Computed values

Q: What does r2SCAN give for Ge4C (R3m) (+3% biaxial strain in the (0001) plane, other dimensions held)?
A: The average nearest-neighbor distance ⟨d_NN⟩ is 2.216 Å, the minimum first-shell distance around Ge is 1.993 Å and the longest center-to-vertex distance in the Ge coordination polyhedron is 2.474 Å.

Q: What does PBEsol give for PdTe₂ (P-3m1, #164) (uniaxial [11-20] strain of +2%, laterally clamped)?
A: The electronic density of states near the Fermi level (within about 0.2 eV) is 0.485 states/eV per atom, the avg. Fermi velocity v_F is 6.494 10⁵ m/s, the total energy per atom referenced to zero strain is 3.584 meV per atom and the axial stress under uniaxial loading (tensile positive) is 2.407 GPa.

Q: What does rVV10 give for C₂H₃AgClN (P2₁/m, #11) (remark: without LO-TO splitting)?
A: The highest Γ-point phonon frequency is 3021 cm^-1.

Q: What does HSE06 give for CrB-type NbB ([001], [010] shear strain component = +4.5%)?
A: The calculated energy band gap is 0.00 eV.
Measurements on unstrained NbB (Cmcm) find a band gap of 0 eV (a metal, no gap).

Task: estimate the PBEsol result for rock-salt CaSe.
Answer: maximum phonon frequency at Γ (simulation cell) 199.0 cm^-1

Task: estimate the r2SCAN result for Au2ZnGeS4 (I-4).
Answer: formation energy per atom -0.32 eV/atom

Task: estimate the PBEsol+D3(BJ) result for Cs₂SrF₄ (I4/mmm, #139) (+0.5% (001) biaxial strain).
Answer: total energy per atom referenced to zero strain 0.338 meV per atom and average in-plane stress (tensile positive) 0.486 GPa

Q: What does HSE06 give for SrNiSi₂ (R-3m, #166)?
A: The elastic tensor component C13 is 36.52 GPa, the elastic tensor component C33 is 120.6 GPa, the elastic tensor component C44 is 50.41 GPa, the VRH Poisson's ratio is 0.253, the speed of sound (longitudinal, polycrystalline) is 5.861 km s⁻¹ and the shear sound speed (polycrystalline) is 3.372 km s⁻¹.

Q: What does LDA give for MgSiO₃ (R3c, #161)?
A: The harmonic average of the effective mass of holes over crystal directions is 1.728 m_0.

Task: estimate the r2SCAN result for Mg4ZnS2Se3 (Imm2) (+1.5% biaxial strain in the (001) plane, other dimensions held).
Answer: total energy per atom referenced to zero strain 3.965 meV per atom and average in-plane stress (tensile positive) 1.705 GPa

Task: estimate the PBEsol result for KFeI₄ (P-4, #81).
Answer: net spin moment 0.00 μ_B/atom

Q: What does RPA@r2SCAN give for Pd (R-3m, #166)?
A: The energy relative to fcc is 84.53 meV per atom.